Q: What does r2SCAN+U give for Na14Cu7Ti5Sn2O28 (P2/m, #10) (remark: the magnetic order is undecided)?
A: The maximum on-site magnetic moment is 0.68 μ_B, the saturation magnetic polarisation J_s is 0.13 T and the ferromagnetic stabilization energy relative to the lowest competing magnetic order is -1 meV per magnetic atom.

Task: estimate the r2SCAN+rVV10 result for NaAgIn2Se4 (R3m, #160).
Answer: volume per atom 24.0 Å^3/atom

Task: estimate the r2SCAN+rVV10, from the Fermi surface result for Sr3Ag8TiNb3O13 (P-1, #2).
Answer: average plasma frequency ω_p 3.13 eV

Task: estimate the HSE06 result for PtSnO4 (Pnma).
Answer: computed smallest direct gap 3.15 eV

Q: What does r2SCAN give for IrN2 (P21/c, #14)?
A: The total magnetic moment per atom is 0.00 μ_B/atom.

Task: estimate the Slack's formula on r2SCAN's elastic constants result for rock salt CaO (Fm-3m, #225).
Answer: κ_lat at 300 K from Slack's equation 78.4 W m-1 K-1
In experiments on it, the thermal conductivity is 30 W/(m K) (300 K).

Task: estimate the r2SCAN+rVV10 result for KRaHgAs (F-43m).
Answer: formation energy -0.72 eV per atom

Task: estimate the G0W0 from r2SCAN result for HgIn (R-3m, #166).
Answer: G0W0 quasiparticle lifetime of electrons 2 eV above the Fermi level 13.0 fs, mean free path for inelastic scattering of 2 eV electrons at the G0W0 level 20.0 nm, mean free path for inelastic scattering of 5 eV electrons at the G0W0 level 3.8 nm, quasihole lifetime at 2 eV from one-shot GW 10.1 fs and hole IMFP at 2 eV (G0W0) 13.4 nm

Task: estimate the r2SCAN result for a Zn14Ta13S15(001) slab (P-4m2, #115).
Answer: surface energy per unit area 0.46 J m-2

Q: What does r2SCAN+rVV10 give for α-AgVO3 (C2/c)?
A: The computed bandgap energy is 1.94 eV.

Q: What does r2SCAN give for the (201) surface of WRh (P4/mmm)?
A: The surface energy per unit area is 3.14 J m-2.

Q: What does r2SCAN give for CaTaB4 (P6/mmm)?
A: The formation energy is -0.59 eV per atom.

Task: estimate the r2SCAN+rVV10 result for NbO2 (Cmmm, #65).
Answer: mass density 5.89 g/cm3, cohesive energy per atom 6.92 eV per atom and N(E_F) 0.436 per eV per atom
As measured, NbO2 (tetragonal, I41/a) has a density of 5.9 g/cm³ (theoretical density) and a cohesive energy of 6.9272 eV per atom (0 K).

Task: estimate the r2SCAN result for BeGa2SnAs4 (I-42m, #121).
Answer: formation energy -0.35 eV per atom

Q: What does r2SCAN+rVV10 give for a Ca6BiS2ClF10(107) slab (I4mm, #107)?
A: The surface energy per unit area is 0.67 J m-2.

Q: What does r2SCAN give for Ca2Ni (Pnma, #62)?
A: The mass density is 2.65 g/cm3, the energy above the lowest-energy combination of other phases is 8 meV atom⁻¹, the cohesive energy per atom is 3.02 eV per atom and the N(E_F) is 0.67 per eV per atom.

Q: What does the Boltzmann equation for a metal (on r2SCAN's electron-phonon coupling, with PBEsol's spin-orbit correction) give for Pt3TeSe2 (P-3m1) (spin-orbit: if heavy)?
A: The resistivity due to phonon scattering at 300 K, calculated with the r2SCAN functional and any correction for spin-orbit interaction is 23.60 micro-ohm cm, the electron-phonon resistivity at 300 K along the direction of highest conductivity is 18.04 micro-ohm cm, the resistivity anisotropy ρ_max/ρ_min is 3.41, the r2SCAN electron mean free path at 300 K, including any spin-orbit correction is 6.0 nm, the Drude relaxation time at 300 K (r2SCAN, with any spin-orbit correction) is 9.5 fs and the ρ(300 K) for 8 nm × 8 nm wire (r2SCAN, SOC-corrected where applicable) is 29.3 micro-ohm cm.

Task: estimate the ensemble Monte Carlo (on r2SCAN's valleys corrected by HSE06) result for PbSi2O6 (P42/mnm, #136).
Answer: drop in electron drift velocity from its peak to its value at twice the peak field 26 %, peak electron drift velocity 2.14 10⁷ cm/s, E-field to attain 90% of max. electron velocity 420 kV/cm, Monte Carlo electron mobility along the field 250 cm² V⁻¹ s⁻¹, electric field at peak electron drift velocity 690 kV/cm and electron ⟨E⟩ at 100 kV/cm 0.060 eV

Q: What does HSE06 give for palmierite-type Sr3V2O8?
A: The computed smallest direct gap is 5.58 eV, the mass density is 4.46 g/cm3 and the energy above the lowest-energy combination of other phases is -70 meV atom⁻¹.
In experiments on Sr3V2O8 (R-3m), the band gap is 3.45 eV (powder, 295 K, UV-visible diffuse reflectance).

Task: estimate the HSEsol result for Mg3CdTe8 (R-3).
Answer: formation energy -0.62 eV per atom

Q: What does PBEsol give for a Ti4In2CN(0001) slab (P-3m1, #164)?
A: The surface energy per unit area is 1.99 J m-2.

Q: What does r2SCAN give for a Cs3VO4(101) slab (Pnma, #62)?
A: The surface energy per unit area is 0.30 J m-2.

Task: estimate the r2SCAN+rVV10 result for ordered CaSnTe1.5Se0.5 (P4mm, #99).
Answer: computed bandgap energy 0.64 eV

Task: estimate the r2SCAN result for BaCa2Zn4ON4 (R-3m).
Answer: incompressibility 121 GPa